Computed values

formula; space group; case; lab value; functional; remark; result
hexagonal LaPdAs; P6_3/mmc; -; -; DFT-r2SCAN; -; "unit-cell parameter a 4.407 Å; unit-cell edge length c 8.006 Å; D_calc 7.898 g/cm3; mean nearest-neighbour (NN) spacing 2.775 Å"
orthorhombic ordered Mg0.5Zn0.5S0.25Te0.75; Pmm2; +3% uniaxial strain parallel to [100]; -; DFT-r2SCAN; without LO-TO splitting; highest phonon wavenumber at q = 0 (without LO–TO splitting) 339 cm-1
rhombohedral BiGaF6; R-3; -; -; DFT-r2SCAN; -; average volume per atom 15 Å³ per atom
Ga4AlP4As; Imm2; +0.8% biaxial strain in the (010) plane; -; DFT-r2SCAN; -; "lowest ω_opt(Γ) (< 0 if imaginary) 72.57 cm-1; direction-averaged optical dielectric constant 9.336; directionally averaged long-wavelength refractive index 3.055"
Ru2AlNi; Pmm2; -; -; DFT-HSE06; doubtful: it includes the strain energy of another functional's geometry; formation enthalpy -0.2 eV atom⁻¹
rhombohedral Ge9Sn5; R3m; -; -; r2SCAN+rVV10; -; electronic DOS in a window of about ±0.4 eV centered on the Fermi energy 0.054 states/eV per atom
tetragonal ordered Pd2Ge0.5Si0.5; P4/mmm; -; -; PBEsol+DMFT; -; "maximum PM-phase persistent d-shell moment 0.000 Bohr magnetons; highest instantaneous on-site magnetic moment of the d electrons 0.756 Bohr magnetons; quasiparticle mass renormalisation 1.020"
tetragonal Na3H2At; I4/mmm; ε_biax = -2% in the (001) plane; -; DFT-r2SCAN; -; "lowest ω_opt(Γ) (< 0 if imaginary) 55.28 cm-1; direction-averaged optical dielectric constant 3.443; directionally averaged long-wavelength refractive index 1.856; optical anisotropy Δn (ne − no) 0.013"
K2CdTe2; Ibam; -; -; DFT-PBEsol; -; "transverse sound velocity vt of the polycrystalline aggregate 1.266 km s⁻¹; Debye characteristic temperature from elastic data 126.6 K"
tetragonal KAgC2; P4_2/mmc; -; KAgC2 (P4/mmm): highest zone-centre phonon 1963 cm⁻¹ (Raman); PET-OMat-S (machine-learned potential); without LO-TO splitting; highest phonon wavenumber at q = 0 (without LO–TO splitting) 1989 cm-1
orthorhombic Ti5Ir; Cmmm; -; -; PET-OMat-S (machine-learned potential); -; formation enthalpy -0.3 eV atom⁻¹
tetragonal FeCoNi2; P4/mmm; ε_biax = +2% in the (001) plane; -; MEAM (force field); without LO-TO splitting; highest phonon wavenumber at q = 0 (without LO–TO splitting) 290 cm-1
Ba2HfTiRh2As4; C222; on the lattice of Ba2HfTiRh2P4; -; DFT-r2SCAN; -; lowest ω_opt(Γ) (< 0 if imaginary) 76.32 cm-1
hexagonal MnCuGa; P6_3/mmc; ε_biax = +0.8% in the (11-20) plane; -; SevenNet-l3i5 (machine-learned potential); -; lowest ω_opt(Γ) (< 0 if imaginary) 43.66 cm-1
MgHgSn2As4; I-4; -; -; DFT-PBEsol; -; "C44 30.00 GPa; Hill-averaged Poisson ratio 0.317; aggregate compressional wave velocity VP 3.799 km s⁻¹; transverse sound velocity vt of the polycrystalline aggregate 1.965 km s⁻¹; Debye characteristic temperature from elastic data 216.2 K"
wurtzite cadmium telluride; P6_3mc; -; -; DFT (LDA); -; lowest ω_opt(Γ) (< 0 if imaginary) 27.76 cm-1
monoclinic In2BiSbSe4Te2; Cm; -; -; DFT-r2SCAN; -; calculated min. direct gap 0.763 eV
Ra4BiP3H4; R3m; -; -; PET-MAD-S 1.6 (machine-learned potential); -; lowest ω_opt(Γ) (< 0 if imaginary) 27.78 cm-1
cubic YScPtPd; F-43m; -; -; BLYP; -; average volume per atom 21 Å³ per atom
orthorhombic CoAu2CuSn2; Immm; +1.5% strain along [100], no Poisson relaxation; -; DFT-PBEsol; not the ground state; lowest ω_opt(Γ) (< 0 if imaginary) 55.06 cm-1
orthorhombic potassium tantalate (KTaO3); Cmmm; -; -; DFT-r2SCAN; -; total energy with respect to the Pm-3m structure 40.40 meV/atom
hexagonal SrHgSn; P6_3mc; +1% uniaxial strain parallel to [0001]; -; DFT-PBEsol; -; "electronic DOS in a window of about ±0.2 eV centered on the Fermi energy 0.146 states/eV per atom; strain energy 0.361 meV/atom; axial stress under uniaxial loading (tensile positive) 0.398 GPa"
NbMo2Si6; C222; -; -; DFT-r2SCAN; -; formation enthalpy -0.5 eV atom⁻¹
B11 TiAg; P4/nmm; -; -; rMS-RPBEl; doubtful; "electronic DOS in a window of about ±0.2 eV centered on the Fermi energy 0.461 states/eV per atom; Fermi velocity averaged over the Fermi surface 2.834 10⁵ m/s"
CdSb2; I4122; -; -; DFT-r2SCAN; -; average volume per atom 32 Å³ per atom
tetragonal Al2B3N5; I-4m2; -; -; DFT-PBEsol; -; total (electronic + ionic) dielectric constant 9
magnesite (MgCO3); R-3c; -4.5% uniaxial strain along [1-100], other dimensions held; -; DFT-HSE06; -; calculated min. direct gap 7.530 eV
orthorhombic scandium oxyfluoride (ScOF); Pnma; -; -; DFT-PBEsol; -; "polycrystalline shear modulus in the Voigt-Reuss-Hill approximation 68.77 GPa; E_Hill 177.4 GPa; Hill-averaged Poisson ratio 0.290; aggregate compressional wave velocity VP 7.618 km s⁻¹; transverse sound velocity vt of the polycrystalline aggregate 4.144 km s⁻¹"
ScSe; P63/mmc; -; -; vdW-DF-cx; -; electronic DOS in a window of about ±0.2 eV centered on the Fermi energy 0.464 states/eV per atom
HfVW; P3m1; -; -; DFT-r2SCAN; -; electrical resistivity at 300 K 41 micro-ohm cm
orthorhombic Y2Si3; Fdd2; -; -; PET-OMAD-S (machine-learned potential); -; lowest ω_opt(Γ) (< 0 if imaginary) 77.41 cm-1
trigonal CdZn2Se3; P3m1; at 1.5 GPa; -; HISS; without LO-TO splitting; highest phonon wavenumber at q = 0 (without LO–TO splitting) 242 cm-1